With rVV10, we obtain for ZrSe2Br2 (#12) a directional harmonic mean hole mass ⟨1/mh*⟩⁻¹ of 1.400 mₑ, a shear modulus (VRH average) of 13.63 GPa, a polycrystalline Young's modulus (Hill) of 34.74 GPa and a polycrystalline Poisson's ratio ν (Hill average) of 0.274. Calculations on VAlO4 (#216) with SCAN+rVV10 yield a V/N of 20.9 Å^3/atom. Calculations on stannite InZn2CuS4 (+2.4% strain along [110], no Poisson relaxation) with HSE06 (remark: without LO-TO splitting) yield a highest-frequency Γ mode without LO–TO splitting of 326 cm⁻¹. With PBEsol, we obtain for NiPdCl6 (#148) (remark: not the ground state; without LO-TO splitting) a highest-frequency Γ mode without LO–TO splitting of 315 cm⁻¹. With HSE06, we obtain for HgZn4SeTe4 (Cm) (+0.75% biaxial strain in the (001) plane) a V/N of 29.1 Å^3/atom. With PBEsol, we obtain for AuAgLu2Sr2S6 (#38) a directional harmonic mean hole mass ⟨1/mh*⟩⁻¹ of 0.513 mₑ, a shear modulus (VRH average) of 24.20 GPa, a polycrystalline Young's modulus (Hill) of 64.16 GPa, a highest zone-center phonon frequency of the computed cell of 311.4 cm⁻¹, a mixing enthalpy with respect to Cmcm SrLuAuS3 and Cmcm SrLuAgS3 of -0.553 meV atom⁻¹ and a polycrystalline Poisson's ratio ν (Hill average) of 0.325. Calculations on InGa2Sc2N5 (#71) with HSE06 yield a formation energy from the elements of -0.74 eV atom⁻¹. Calculations on GaAg2Sr (#166) ([1-100] axis strained uniaxially by +0.8%) with BLYP yield a computed band gap Eg of 0.00 eV. With LDA, we obtain for RhIrFeGe (#216) a total magnetic moment per atom of 0.89 μB per atom. With HSE06, we obtain for Pb3PtBa (#107) a V/N of 29.9 Å^3/atom. With PBEsol, we obtain for In2CaBaN2 (#74) (using the BaSrIn2N2 cell parameters) a DOS within ~0.4 eV of EF of 0.201 states/eV per atom. With r2SCAN, we obtain for ZnAgZr4 (#123) a DOS within ~0.2 eV of EF of 0.761 states/eV per atom, a ħω_p (directional average) of 3.332 eV, an unscreened plasma energy in the basal plane of 3.511 eV, an intraband plasma frequency ωp (E ∥ c) of 2.941 eV, a ρ0λ averaged over transport directions of 15.49 10⁻¹⁶ Ω m² and an in-plane ρλ product of 13.96 10⁻¹⁶ Ω m². With PBEsol0, we obtain for AlScN2 (#164) a computed band gap Eg of 1.91 eV. Experimentally, LuNaS2 (R-3m) has a volume of 21.69 Å³/atom (300 K, diffraction). With OFR2, we obtain for LuNaS2 (#166) a V/N of 21.0 Å^3/atom. Calculations on AgCu3Rb2Fr2Te4 (#8) with SCAN+rVV10 (remark: doubtful: it includes the strain energy of another functional's geometry) yield a mixing enthalpy with respect to P-3m1 FrRbAg2Te2 and P-3m1 FrRbCu2Te2 of 9.243 meV atom⁻¹. Calculations on GaMn (#198) with optB86b-vdW yield a DOS within ~0.2 eV of EF of 0.898 states/eV per atom, a degree of spin polarisation around EF of -31.36 % and a largest on-site spin moment of 2.794 Bohr magnetons. With PBEsol, we obtain for GaIr2Ti (#139) a V/N of 14.1 Å^3/atom. With PBEsol, we obtain for Th2N2Se (P-3m1) (+1% uniaxial strain along [1-100]) an energy difference ΔE with respect to the unstrained lattice of 0.886 meV atom⁻¹ and a uniaxial stress σ (positive in tension) of 1.488 GPa. Calculations on Zr2TaRu6Zn3 (Cmmm) with HSE06 yield a computed band gap Eg of 0.00 eV. With PET-OMAD-S (machine-learned potential), we obtain for Zr2AgAl (P4/mmm) (+0.5% uniaxial strain along [110]) a V/N of 18.9 Å^3/atom. Calculations on RuTiNbC (#187) with HSEsol yield a DOS within ~0.2 eV of EF of 0.430 states/eV per atom. With WC, we obtain for Ti4NiCu3 (P4mm) a DOS within ~0.2 eV of EF of 0.627 states/eV per atom. With PBEsol, we obtain for Zn3S2Se (#115) a computed direct gap Eg,dir of 1.655 eV. With HSE06, we obtain for AlRhNi2 (#123) (remark: doubtful: it relaxed to a cell whose proportions differ from the given one's by over 8%) a formation energy from the elements of -0.60 eV atom⁻¹.